With MACE-MPA-0 (machine-learned potential), we obtain for tetragonal ordered Ba₀.₅Ca₀.₅CdO₂ (P4/mmm, tetragonal) a V/N of 16.5 Å^3/atom.
Calculations on CrFeCN (P3m1) (-2.4% biaxial strain in the (0001) plane) with DFT-r2SCAN yield a DOS near E_F (about ±0.2 eV) of 0.559 states/eV per atom, a mean Fermi velocity ⟨v_F⟩ of 2.916 10⁵ m/s, a spin polarization ratio near the Fermi energy of 33.51 % and a largest on-site spin moment of 1.710 Bohr magnetons.
With DFT-r2SCAN, we obtain for Mo7CrN8 (Cm) (-0.5% biaxial strain in the (001) plane) a DOS near E_F (about ±0.4 eV) of 0.408 states/eV per atom.
With SCAN, we obtain for orthorhombic Au₃TaS₂Te₂ (Cmm2, orthorhombic) (-0.8% equibiaxial strain in (010)) a hole conductivity effective mass (directional harmonic mean) of 0.286 m0, a total energy per atom referenced to zero strain of 0.996 meV per atom and a mean in-plane stress σ_∥ (positive = tensile) of -0.673 GPa.
In the lab, Al (fcc, Fm-3m) shows a density of 2.71 g/cm³ (293 K). With PBE+D3(BJ), we obtain for hcp Al (P6₃/mmc, hexagonal) a density ρ of 2.822 g/cm³, a ⟨d_NN⟩ of 2.794 angstrom, a unit cell dimension a of 2.794 angstrom, a c lattice constant of 4.698 angstrom and an average nearest-neighbor distance at the 12-coordinate Al site of 2.822 angstrom.
Calculations on trigonal CuFeSe₂ (P3m1, trigonal) (+0.75% equibiaxial strain in (0001)) with DFT (LDA) yield a DOS near E_F (about ±0.2 eV) of 1.165 states/eV per atom, a mean Fermi velocity ⟨v_F⟩ of 1.839 10⁵ m/s, a spin polarization ratio near the Fermi energy of -40.14 % and a largest on-site spin moment of 3.018 Bohr magnetons.
With PBE0@PBE, we obtain for tetragonal CaPbHf₂O₆ (P4/mmm, tetragonal) a computed energy band gap of 5.16 eV.
Calculations on orthorhombic Pd₃Cu (Cmmm, orthorhombic) (+1.6% equibiaxial strain in (001)) with DFT-PBE yield a V/N of 14.9 Å^3/atom.
Calculations on IrRu2Co (P-6m2) with DFT-PBE yield a computed energy band gap of 0.00 eV.
With DFT-PBEsol, we obtain for orthorhombic ordered Ba₀.₅Sr₀.₅Hf₀.₅Ti₀.₅O₃ (Pmmm, orthorhombic) (-2% equibiaxial strain in (100)) a V/N of 12.7 Å^3/atom.
With DFT-PBEsol, we obtain for trigonal ZnSiN₂ (P3m1, trigonal) a unit cell dimension a of 3.044 angstrom, a c lattice constant of 5.210 angstrom, a density ρ of 4.826 g/cm³, a ⟨d_NN⟩ of 1.781 angstrom, a shortest Zn–neighbor distance in the first coordination shell of 1.938 angstrom and a longest Zn bond length in the first coordination shell of 2.083 angstrom.
With DFT-PBEsol, we obtain for cubic BaB₆ (Pm3̄m, cubic) (+3% equibiaxial strain in (111)) (remark: without LO-TO splitting) a highest optical phonon frequency at Γ of 1056 1/cm.
With PW91, we obtain for BaFe2P2 (I4/mmm) a DOS near E_F (about ±0.2 eV) of 0.502 states/eV per atom.
Calculations on hexagonal NbP (P6₃/mmc, hexagonal) (initial structure: wurtzite) with PET-OMAD-S (machine-learned potential) yield a V/N of 18.9 Å^3/atom.
Calculations on B2O3 (R-3c) with GLLB-SC yield a m_e* of 0.84 m0.
With DFT-PBEsol, we obtain for orthorhombic RhAgSi₂ (Pmn2₁, orthorhombic) (under 6 GPa) a V/N of 14.3 Å^3/atom.
Measurements on Te (P3121) find a band gap of 0.32 eV (hexagonal, electrical conductivity). With DFT-HSE06, we obtain for trigonal Te (P3₁21, trigonal) a computed E_g (direct) of 0.632 eV.
With DFT (LDA), we obtain for L10 NiFe (+3% equibiaxial strain in (110)) a computed energy band gap of 0.00 eV.
With WC, we obtain for tetragonal TiIn (P4/mmm, tetragonal) (+1.5% axial strain in the [100] direction) a DOS near E_F (about ±0.2 eV) of 0.790 states/eV per atom and a mean Fermi velocity ⟨v_F⟩ of 3.719 10⁵ m/s.
Measurements on FeCO3 (calcite type, R-3c) find an ordered moment of 5 μB (for Fe, neutron diffraction). With rVV10, we obtain for siderite (FeCO₃) (collinear AFM, moments changing sign from one (101̄0) plane to the next) a largest on-site spin moment of 3.302 Bohr magnetons.
With PET-OMAD-S (machine-learned potential), we obtain for orthorhombic ordered W₀.₅Mo₀.₅N (Pmm2, orthorhombic) (+3% equibiaxial strain in (001)) a minimum optical phonon frequency ω_min at the Γ point (imaginary modes negative) of 129.8 1/cm.
With DFT-PBEsol, we obtain for Ni3Cu (I4/mmm) (+3% uniaxial strain along [110]) a computed energy band gap of 0.00 eV.
With DFT-PBE, we obtain for monoclinic ordered In₀.₃₇₅Ga₀.₆₂₅Sb (Pm, monoclinic) (+1% strain along the [001] axis, no transverse cell relaxation) a total energy per atom referenced to zero strain of 0.792 meV per atom and a σ_uniaxial (tensile > 0) of 0.786 GPa.
Experimentally, TiO2 (P42/mnm) has a volume of 10.41 Å³/atom (diffraction). Calculations on TiO2 (P42/nmc) with DFT-PBE yield a V/N of 10.2 Å^3/atom.